Crystal & Space group & System & lab value & Functional & Remark & Result \\
\hline
Sr2IrH5 & I4mm, no. 107 & uniaxial [001] strain of +3.6%, laterally clamped & - & mBEEF & - & calculated direct band gap 0.970 eV \\
Ti4Ta4CrMo & P-1, no. 2 & -3.6% biaxial strain parallel to (001), zero out-of-plane strain & - & r2SCAN & without LO-TO splitting & top zone-centre optical mode 279 cm-1 \\
PdPtTe2 & C2/m, no. 12 & - & - & HSE12 & - & volume 21.5 Å³/atom \\
Sr2AlNbO6 & I4/m, no. 87 & - & - & PBEsol & - & elastic stiffness constant C33 309.9 GPa; elastic stiffness constant C44 75.84 GPa; ν_VRH 0.281; longitudinal sound speed in the polycrystalline material 7.351 km s⁻¹; transverse acoustic velocity vT in polycrystalline form 4.053 km s⁻¹; θD^el 592.4 K \\
Sr5Se4Te & I4/m, no. 87 & - & - & PET-OMat-S+D3(BJ) (machine-learned potential) & without LO-TO splitting & top zone-centre optical mode 172 cm-1 \\
zinc-blende PbTe & F-43m & - & PbTe (Fm-3m): volume = 33.73 Å³/atom (diffraction) & TM & - & volume 47.2 Å³/atom \\
TaRhPtZn & I-4m2 & - & - & PBEsol+DMFT & - & calculated Eg 0.00 eV \\
Mg2Al5In & C222, no. 21 & - & - & PET-OMat-S (machine-learned potential) & - & VRH shear modulus G 23.02 GPa; E_VRH 60.85 GPa; frequency of the highest optical mode at Γ in the computed cell 291.6 cm-1; ν_VRH 0.322; longitudinal sound speed in the polycrystalline material 5.196 km s⁻¹; transverse acoustic velocity vT in polycrystalline form 2.664 km s⁻¹ \\
ZnTl2Se4 & I-42m, no. 121 & - & - & PET-MAD-S 1.6 (machine-learned potential) & - & bulk elastic modulus 32 GPa \\
BaZrS3 & R-3c & - & - & PBEsol & doubtful & me* 0.31 m0 \\
Al2S3 & Pbcn, no. 60 & - & - & PBEsol & without LO-TO splitting & top zone-centre optical mode 436 cm-1 \\
Rh4As4SeS3 & Cm, no. 8 & - & - & MACE-MPA-0+D3(BJ) (machine-learned potential) & - & bulk elastic modulus 171 GPa \\